Calculated properties

[DFT-r2SCAN] DyYO2S (space group P3m1): bulk modulus = 129 GPa
[r²SCAN+rVV10] RbRu(CN)3 (space group Fm-3m): density = 3.17 g/cm³, energy above competing phases = 5 meV/atom, cohesive energy = 5.83 eV/atom
[DFT-r2SCAN] CaZn9Si2 (space group I41/amd), (112) surface plane: surface energy = 0.61 J/m²
[r²SCAN+rVV10] Ti3SnO8 (space group Immm): energy of formation = -2.99 eV per atom
[r²SCAN+rVV10] Ag2Sn2Te3 (space group P21/c), (21-1) surface plane: surface energy = 0.32 J/m²
[r²SCAN+rVV10] Hf3NbRe3Os (space group P4mm): density = 16.95 g/cm³, energy above competing phases = 15 meV/atom, cohesive energy = 7.90 eV/atom, states at Fermi level = 0.54 per eV per atom
[r²SCAN+rVV10] germanium disulfide (GeS2) (space group Pbam): net moment = 0.00 μB per atom
[DFT-PBEsol] Y5Bi4S (space group R-3m): shear modulus = 36 GPa, Young's modulus = 91 GPa
[G₀W₀@r²SCAN (with r²SCAN's spin-orbit coupling added)] Ge2ON2 (space group Imm2): computed least direct gap by G0W0 with spin-orbit coupling = 5.17 eV, computed excess of the least direct gap over the band gap by G0W0 with spin-orbit coupling = 0.32 eV
[DFT-r2SCAN] Sc3Hf4Ir4Pt3Sb7 (space group R3m): volume = 21.0 Å³ per atom
[DFT-r2SCAN] ZnSbAs (space group P41212): bulk modulus = 52 GPa
[r²SCAN, Reuss's bound at 300 K] Eu2Cu9In8 (space group R-3m): Reuss bulk modulus at 300 K by r2SCAN = 78.3 GPa
[r²SCAN+U, with HSE06's ε∞] LaGdCuTiO6 (space group Pc): highest vibration at Γ, with the longitudinal shift = 748 cm⁻¹, largest principal refractive index = 2.25
[DFT-r2SCAN] cesium ferrate (Cs2FeO4) (space group Pnma) (remark: the magnetic order is undecided): net moment = 0.00 μB per atom
[r²SCAN with the coupling to phonons] ScMgRuH6 (space group F-43m), spin-orbit: if heavy: Sommerfeld coefficient γ in r2SCAN, with any correction for spin-orbit coupling = 16.31 mJ/(mol K²)
[DFT-r2SCAN] ReMnB4 (space group Pmmn), (012) surface plane: surface energy = 3.06 J/m²
[DFT-PBEsol] Hf3TiB4N2 (space group P-6m2): shear modulus = 207 GPa, Young's modulus = 494 GPa
[DFT-PBEsol] Ti8NbGa2SbH3 (space group P4/mmm), (113) surface plane: surface energy = 1.76 J/m²
[DFT-r2SCAN] NiTiTe3 (space group R-3): spin polarisation of the current, negative for the minority spin = -33 %, lowest plasma frequency of any direction = 1.49 eV, highest plasma frequency of any direction = 1.75 eV, resistivity times mean free path = 61.6 10⁻¹⁶ Ω m², resistivity times mean free path, along the best axis = 49.8 10⁻¹⁶ Ω m², resistivity times mean free path, along the worst axis = 69.8 10⁻¹⁶ Ω m²
[DFT-r2SCAN] RbCo4Te4 (space group C2/m): largest atomic moment = 2.11 μB, magnetisation = 0.00 T, size of the spin polarisation at Fermi level = 0.00 %, lead of parallel spins over the best other order = -31 meV per magnetic atom
[r²SCAN+rVV10] NiSeS (space group F-43m): density = 5.14 g/cm³, energy above competing phases = 75 meV/atom, cohesive energy = 3.89 eV/atom, states at Fermi level = 0.34 per eV per atom
[DFT-r2SCAN] FeCo10B3 (space group Fm-3m): largest atomic moment = 3.12 μB, magnetisation = 1.47 T, size of the spin polarisation at Fermi level = 68 %, lead of parallel spins over the best other order = 96 meV per magnetic atom
[DFT-HSE06] PtSn3O8 (space group Cmmm): volume = 11.7 Å³ per atom
[DFT-r2SCAN] MgMoO4 (space group P-1): volume = 17.7 Å³ per atom [experiment: MgMoO4 (C2/m): volume 13.23 Å³/atom (293 K, diffraction)]
[r²SCANh] lithium ditungstate (Li2W2O7) (space group C2): net moment = 0.00 μB per atom
[derived from AMSET without the carriers' screening of phonons (r²SCAN's bands fitted to HSE06's, with spin-orbit coupling), and from the phonons' Boltzmann equation (r²SCAN)] Ag2PtO3 (space group Cm), temperature: 300: peak figure of merit with electrons at 900 K for the lattice scaled from 300 K = 1.16
[DFT-r2SCAN] LaMn7O12 (space group Im-3): net moment = 1.40 μB per atom [experiment: LaMn7O12 (C2/m): net moment 0.2 μB/atom (a remanent moment, at a low temperature, by magnetisation measurements, on a polycrystal)]
[DFT-r2SCAN] Ti2In5 (space group P4/mbm): largest atomic moment = 0.80 μB, magnetisation = 0.00 T, size of the spin polarisation at Fermi level = 0.00 %, lead of parallel spins over the best other order = -14 meV per magnetic atom
[HSEsol] NaSr2Al(CN2)4 (space group Pban): volume = 13.1 Å³ per atom
[r²SCAN with the gap of HSE06, with independent particles] LiBa2ReH6 (space group Fm-3m): film's extinction coefficient k at 193 nm = 1.27, film's refractive index n at 193 nm = 2.77
[DFT-HSE06] LiBeP (space group P63mc): complexity factor of the electrons in HSE06 = 11.0, electron mass in HSE06, in the lightest direction = 0.30 mₑ, electron mass in HSE06, in the heaviest direction = 3.09 mₑ, least vertical distance from the electrons' band to the next, near its edge, in HSE06 = 0.00 eV, assured complexity factor of the electrons in HSE06 = 8.4, assured density-of-states mass of the electrons in HSE06 = 1.96 mₑ
[DD-r²SCANH with spin-orbit coupling] LiInSi2N4 (space group I-4): computed band gap = 4.92 eV